GaAlN$_{2}$ (Pmn2$_{1}$) by r²SCAN => calculated smallest direct gap 3.436 eV
Cd$_{2}$SiO$_{4}$ (I$\bar{4}$2m) by r²SCAN => calculated smallest direct gap 2.927 eV
Na2InSbIBr5 (P1) by r2SCANh => calculated smallest direct gap 2.435 eV
MgZn4SSe4 (R3m) by PBEsol => calculated smallest direct gap 1.424 eV
In$_{3}$NaP$_{2}$Te$_{2}$ (P$\bar{4}$m2), -3% biaxial strain in the (001) plane by HISS => calculated smallest direct gap 1.628 eV, energy relative to the unstrained cell 12.96 meV/atom, mean in-plane stress, positive in tension -2.329 GPa
ZnMg$_{5}$O$_{6}$ (P$\bar{6}$m2) by PBEsol0 => calculated smallest direct gap 5.223 eV
2H-MoTe$_{2}$ (P6$_{3}$/mmc), -3% biaxial strain in the (0001) plane by DD-r2SCANH => calculated smallest direct gap 1.534 eV; vs lab value: unstrained MoTe2 (P63/mmc): smallest direct gap 1.03 eV (room-temperature photoluminescence)
Al$_{3}$PSb$_{2}$ (I$\bar{4}$m2) by AM05 => calculated smallest direct gap 0.815 eV